{"formula": "NiPd₅Zn₂", "sg": "Pbam", "xc": "DFT-r2SCAN", "volume [Å³ per atom]": 14.1}
{"formula": "YScO₂", "sg": "R-3m", "xc": "DFT-r2SCAN", "volume [Å³ per atom]": 16.7}
{"formula": "Ba₃Co₄Ge₄", "sg": "I-43m", "xc": "DFT-r2SCAN", "volume [Å³ per atom]": 21.3}
{"formula": "Mg₅AgIn₂Ga₂", "sg": "P4/mbm", "xc": "DFT-r2SCAN", "volume [Å³ per atom]": 21.4}
{"formula": "12H-Na₂Ba₆Mn₂Ru₂O₁₇", "measured": "volume = 15.00 Å³/atom (diffraction)", "xc": "r2SCAN+U", "volume [Å³ per atom]": 15.0}
{"formula": "Na₃MoCl₆ (sodium hexachloromolybdate(III))", "sg": "P-31c", "measured": "volume = 25.05 Å³/atom (293 K, diffraction)", "xc": "r2SCAN+U+rVV10", "volume [Å³ per atom]": 24.4}
{"formula": "K2Cd2Ge2O7", "sg": "P-31m", "xc": "DFT-r2SCAN", "volume [Å³ per atom]": 14.0}
{"formula": "Hf₅Zr", "sg": "P-62m", "xc": "DFT-r2SCAN", "volume [Å³ per atom]": 22.6}
{"formula": "LiCaSbCl6", "sg": "P-31c", "xc": "r2SCAN+rVV10", "volume [Å³ per atom]": 24.7}
{"formula": "Na₆PdAu₂", "sg": "R-3m", "xc": "DFT-r2SCAN", "volume [Å³ per atom]": 23.9}
{"formula": "K4RhIr3S8", "sg": "R-3m", "xc": "DFT-r2SCAN", "volume [Å³ per atom]": 20.0}
{"formula": "Ag₂Mn₂Fe(PO₄)₃", "sg": "C2", "xc": "r2SCAN+U", "volume [Å³ per atom]": 11.5}
{"formula": "CrMnFeGe", "sg": "F-43m", "xc": "DFT-r2SCAN", "volume [Å³ per atom]": 12.6}
{"formula": "HfPd6Zn5", "sg": "Cmmm", "xc": "DFT-r2SCAN", "volume [Å³ per atom]": 14.6}
{"formula": "YMoN₃", "sg": "Pmc2₁", "xc": "DFT-r2SCAN", "volume [Å³ per atom]": 13.0}
{"formula": "C₄H₄O₂N₂", "sg": "P2₁/c", "measured": "volume = 9.65 Å³/atom (293 K, diffraction)", "xc": "r2SCAN+rVV10", "volume [Å³ per atom]": 9.2}
{"formula": "YVMnSi2", "sg": "I-4m2", "xc": "DFT-r2SCAN", "volume [Å³ per atom]": 16.8}
{"formula": "Ba₂PtSi₃", "sg": "Pmm2", "xc": "DFT-r2SCAN", "volume [Å³ per atom]": 25.6}
{"formula": "C₆H₃CsN₂O₆", "sg": "P-1", "measured": "volume = 12.15 Å³/atom (291 K, diffraction)", "xc": "r2SCAN+rVV10", "volume [Å³ per atom]": 11.4}
{"formula": "KSrPmCl₆", "sg": "P-31c", "xc": "r2SCAN+rVV10", "volume [Å³ per atom]": 32.6}
{"formula": "C32H40Cl4N2Pd", "sg": "P-1", "xc": "r2SCAN+rVV10", "volume [Å³ per atom]": 9.5}
{"formula": "Fr2NpS3", "sg": "C2/c", "xc": "r2SCAN+rVV10", "volume [Å³ per atom]": 37.3}
{"formula": "La₂Pd₅Pt", "sg": "Pbam", "xc": "DFT-r2SCAN", "volume [Å³ per atom]": 18.6}
{"formula": "LaCu₃Al₂", "sg": "Cmmm", "xc": "DFT-r2SCAN", "volume [Å³ per atom]": 16.9}
{"formula": "Hf₂RhIrAs₂", "sg": "Pm", "xc": "DFT-r2SCAN", "volume [Å³ per atom]": 18.6}
{"formula": "Co5Rh2", "sg": "C2/c", "xc": "DFT-r2SCAN", "volume [Å³ per atom]": 11.8}
{"formula": "MnBr₄", "sg": "C2/c", "xc": "r2SCAN+U+rVV10", "volume [Å³ per atom]": 27.4}
{"formula": "AgNiSe₂", "sg": "R-3m", "xc": "DFT-r2SCAN", "volume [Å³ per atom]": 18.3}
{"formula": "Na2CoH5", "sg": "P4/mmm", "xc": "DFT-r2SCAN", "volume [Å³ per atom]": 10.2}
{"formula": "cubic C4A3$", "measured": "Ca4Al6O12(SO4) (I23): volume = 14.37 Å³/atom (diffraction)", "xc": "DFT-r2SCAN", "volume [Å³ per atom]": 13.9}
{"formula": "CsLiAuSb", "sg": "R3m", "xc": "r2SCAN+rVV10", "volume [Å³ per atom]": 31.2}
{"formula": "Sc3Ti", "sg": "Pmm2", "xc": "DFT-r2SCAN", "volume [Å³ per atom]": 23.1}